Task: estimate the LDA result for the (110) surface of Heusler VMn2Al (Fm-3m) (8.1 Å film) (remark: doubtful: it includes the strain energy of another functional's geometry).
Answer: γ_surf 2.96 J m-2

Q: What does rVV10 give for the (001) rock salt zirconium nitride surface (Fm-3m, #225) (slab thickness = 9.1 Å)?
A: The N(E) within ~0.2 eV of EF is 0.492 states/eV per atom.

Task: estimate the RPBE result for In2ScGa2AlN6 (Cm, #8) (remark: doubtful: it includes the strain energy of another functional's geometry).
Answer: heat of formation -0.38 eV/atom

Task: estimate the PBE+D3(BJ) result for Sn-site Sb (site 2 of 2) in AuCuSn8 (C222, #21) (12.5% Sb doping).
Answer: N(E) within ~0.4 eV of EF 0.433 states/eV per atom

Task: estimate the r²SCAN result for the (100) LaRu2P2 surface (I4/mmm, #139) (slab thickness = 8.1 Å).
Answer: N(E) within ~0.2 eV of EF 0.610 states/eV per atom

Q: What does PBEsol give for the (10-10) surface plane of lithium hexafluorostannate (Li2SnF6) (P-31m, #162) (slab thickness = 8.7 Å)?
A: The conduction band minimum below the vacuum level is 3.29 eV.

Task: estimate the PBE result for the (111) surface plane of ceria (CeO2) (Fm-3m, #225) (slab thickness = 6.3 Å).
Answer: ionization potential (IP) 6.24 eV
When CeO2 (Fm-3m) is measured, the ionisation energy is 7.55 eV (film, (111) face, photoelectron spectroscopy).

Q: What does r²SCAN give for S-site P (site 1 of 6) in Cd5HgS6 (P3m1, #156) (1 in every 18 substituted) (remark: doubtful: the moment doesn't fit the electron count, so bands are partly filled on this k-mesh)?
A: The total magnetization of the cell is 0.712 μ_B and the largest local magnetic moment (spin contribution) is 0.190 μ_B.

Q: What does PBE+D3(BJ) give for C14 SrMg2?
A: The N(E) within ~0.4 eV of EF is 0.770 states/eV per atom.

Q: What does r²SCAN give for a neutral Ti vacancy (site 2 of 2) in Hf2Ti3CN4 (R-3m, #166) (40-atom supercell, referenced to the pure elements)?
A: The defect formation energy is 3.53 eV.

Task: estimate the PBE+D4 result for the (11-20) ordered AlP0.5As0.5 surface (R3m, #160) (slab thickness = 5.9 Å).
Answer: γ_surf 1.08 J m-2

Q: What does r²SCAN give for a neutral Ge vacancy in LaCu2Ge2 (I4/mmm, #139) (25-atom supercell, referenced to the pure elements)?
A: The defect formation energy is 2.31 eV.

Task: estimate the PBEsol result for ordered Ga0.5Al0.5P0.5Sb0.5 (R3m, #160) (remark: without LO-TO splitting).
Answer: highest Γ-point phonon frequency 420 cm-1

Q: What does PBE+D3(BJ) give for a neutral Se-on-S antisite in HfSSe (P3m1) (27-atom cell, from the pure elements)?
A: The defect formation energy is 0.58 eV.

Q: What does WC give for Sn2Si4CGe5 (P1, #1)?
A: The N(E) within ~0.4 eV of EF is 0.128 states/eV per atom.

Q: What does PBE+D3(BJ) give for the (100) surface of BaZnAsF (P4/nmm) (8.4 Å film)?
A: The conduction band minimum below the vacuum level is 2.58 eV.

Task: estimate the PET-OMat-S (machine-learned potential) result for diamond-cubic germanium (Fd-3m, #227).
Answer: isotropic shear modulus μ (Hill approximation) 41.93 GPa, Young's modulus (Voigt–Reuss–Hill average) 100.5 GPa, single-crystal elastic constant C11 95.95 GPa, single-crystal elastic constant C12 35.33 GPa, single-crystal elastic constant C44 52.11 GPa and Poisson's ratio (Hill) 0.198
In the lab, it shows a shear modulus of 54.5 GPa (isotropic aggregate from single-crystal data), a Young's modulus of 132 GPa, a C11 of 129 GPa (cubic, single crystal, 298 K), a C12 of 48.3 GPa (diamond, 300 K), a C44 of 67 GPa (single crystal, 293 K, ultrasonic) and a Poisson's ratio of 0.26 (296 K).

Q: What does PBEsol give for Rh-site Pt (4-fold site) in MgRh6As4 (P-6m2, #187) (1 in every 18 substituted)?
A: The substitutional energy is 0.42 eV.

Q: What does HSE06@PBE give for Ga2SeS (C2/m)?
A: The calculated energy gap is 1.96 eV.

Task: estimate the revPBE result for Cd3Zn3Se3TeS2 (Cm, #8).
Answer: hole eff. mass (directional harmonic avg.) 0.270 m_e and energy relative to the composition-weighted average of CdZnSeTe and CdZnSeS in their R3m forms -2.059 meV/atom

Q: What does LDA give for the (101) Cu2GeSe4 surface (I-42m, #121) (slab thickness = 4.8 Å)?
A: The N(E) within ~0.2 eV of EF is 0.892 states/eV per atom.

Task: estimate the HSEsol result for a sheet of BN.
Answer: ionization potential (IP) 6.75 eV

Task: estimate the PBEsol result for a neutral Zn vacancy in LaPd2Zn (P63/mmc, #194) (periodic cell with 32 atoms).
Answer: N(E) within ~0.4 eV of EF 0.470 states/eV per atom

Q: What does r²SCAN give for Bi-site Ge in ScBiAl2O6 (R3, #146) (1 in every 4 substituted)?
A: The total magnetization of the cell is 0.999 μ_B and the largest local magnetic moment (spin contribution) is 0.322 μ_B.